Calculated properties

CdMgSSe (space group No. 156), +1.5% biaxial strain in the (11-20) plane, other dimensions held
functional: rSCAN
effective mass of electrons: 0.19 m0

In2Ga2N3As (space group No. 25)
functional: PBEsol
unit cell dimension a: 3.559 Å
cell length b: 7.069 Å
lattice parameter c: 5.017 Å
calculated density: 6.393 g/cm3
mean distance to the closest neighbouring atom: 2.110 Å
shortest N–neighbor distance in the first coordination shell: 2.032 Å

SiGe (space group No. 187), -1.5% biaxial strain in the (10-10) plane
functional: PET-OMat-S (machine-learned potential)
lowest optical-branch frequency at the BZ center (negative for an imaginary mode): 69.99 cm^-1

Pb2ZrSnO6 (space group No. 25), +2.4% biaxial strain in the (010) plane
functional: PBEsol
effective mass of electrons: 0.51 m0

Al3P2As (space group C2221)
functional: PBEsol
heat of formation: -0.52 eV/atom

CuIn (space group No. 166), at 10 GPa
functional: r2SCAN
volume per atom: 16.1 Å³ per atom

HfZrO4 (space group No. 65), +3% uniaxial strain along [100]
functional: GW (G0W0@LDA)
calculated direct band gap: 5.324 eV

Rb3TaO8 (space group I-42m)
functional: PBEsol
volume per atom: 16.5 Å³ per atom
experiment: volume = 16.76 Å³/atom (diffraction)

Cd2ZnSe3 (space group No. 119), -1% biaxial strain in the (001) plane
functional: PBE
unit cell dimension a: 4.216 Å
lattice parameter c: 18.51 Å
calculated density: 5.321 g/cm3
mean distance to the closest neighbouring atom: 2.586 Å
shortest Cd–neighbor distance in the first coordination shell: 2.665 Å
distance from cadmium to the furthest atom in its first coordination sphere: 2.670 Å

YHf2Ta (space group No. 25), -0.8% biaxial strain in the (001) plane
functional: PET-OMat-S (machine-learned potential)
strain energy E_s: 1.093 meV per atom
average in-plane normal stress (+ tensile, − compressive): -0.980 GPa

CuAl5Se8 (space group No. 216)
functional: r2SCAN
unit cell dimension a: 10.54 Å
calculated density: 4.707 g/cm3
mean distance to the closest neighbouring atom: 2.439 Å

WMoO6, two-dimensional crystal, -1.5% biaxial strain in its plane
functional: PBE
remark: doubtful
strain energy E_s: 7.114 meV per atom

GeSb2Se2Te2, two-dimensional crystal, +1.2% biaxial strain in its plane
functional: r2SCAN
remark: doubtful
ionisation energy: 4.50 eV

ZrWO5 (space group I4mm)
functional: PBEsol
volume per atom: 19.5 Å³ per atom

Ruddlesden–Popper Li2SrNb2O7 (space group No. 63)
functional: GLLB-SC
calculated direct band gap: 3.984 eV

GaScO3 (space group No. 161)
functional: mBJ
effective mass of electrons: 0.68 m0

Sn4S2SeTe (space group Pm)
functional: rev-vdW-DF2
heat of formation: -0.47 eV/atom

M'-LuTaO4, +1% uniaxial strain along [010]
functional: HSE06@PBE
calculated band gap E_g: 6.04 eV

wurtzite CdS, -1% biaxial strain in the (10-10) plane
functional: SevenNet-l3i5+D3(BJ) (machine-learned potential)
volume per atom: 25.1 Å³ per atom
experiment: unstrained CdS (P63mc): volume = 25.12 Å³/atom (diffraction)

CuGaO2 (space group Pna21), -1.5% biaxial strain in the (100) plane
functional: PET-OMat-S (machine-learned potential)
lowest optical-branch frequency at the BZ center (negative for an imaginary mode): 56.73 cm^-1

ScInO3 (space group R32)
functional: SevenNet-0 (machine-learned potential)
heat of formation: -2.56 eV/atom

WS3 (space group No. 191)
functional: PBE+D3(BJ)
density of states within about 0.4 eV of the Fermi energy: 0.533 states/eV per atom
relative energy E_rel (reference: P4/nmm structure): 15.46 meV per atom

rock-salt SnSb, -0.5% uniaxial strain along [001]
functional: LDA
lowest optical-branch frequency at the BZ center (negative for an imaginary mode): 84.18 cm^-1

TaWAs2Cl2 (space group P-6m2), at 2 GPa
functional: optB88-vdW
volume per atom: 18.8 Å³ per atom

Mg2SnGeN4 (space group Pc), +1% uniaxial strain along [001]
functional: PBEsol
hole eff. mass (directional harmonic avg.): 0.493 m0
strain energy E_s: 0.685 meV per atom
axial stress under uniaxial loading (tensile positive): 1.820 GPa

IrCuAl4 (space group No. 123)
functional: PBEsol
heat of formation: -0.33 eV/atom

SrZrO2 (space group R3m)
functional: r2SCAN
volume per atom: 19.2 Å³ per atom

rhombohedral Sb (space group No. 166), -2% uniaxial strain along [11-20]
functional: PET-OMAD-S (machine-learned potential)
strain energy E_s: 2.124 meV per atom
axial stress under uniaxial loading (tensile positive): -1.067 GPa

3C-SiC
functional: PBEsol+D3(BJ)
heat of formation: -0.29 eV/atom
experiment: formation enthalpy = -73.1 kJ/mol, or -0.379 eV per atom (give or take 0.033, at 298 K)

Fe7Co4Ni3 (space group P4/mmm), -2.25% uniaxial strain along [001]
functional: PBEsol
density of states within about 0.4 eV of the Fermi energy: 1.026 states/eV per atom
spin polarization near E_F: -64.83 %
largest local spin magnetic moment μ_spin: 2.720 μ_B
axial stress under uniaxial loading (tensile positive): -1.891 GPa

ZrN (space group No. 194), +1.5% biaxial strain in the (10-10) plane
functional: PBE
volume per atom: 12.4 Å³ per atom
experiment: unstrained ZrN (Fm-3m): volume = 11.99 Å³/atom (diffraction)

MnBi2P2I2 (space group No. 166)
functional: LDA (VWN)
largest local spin magnetic moment μ_spin: 4.089 μ_B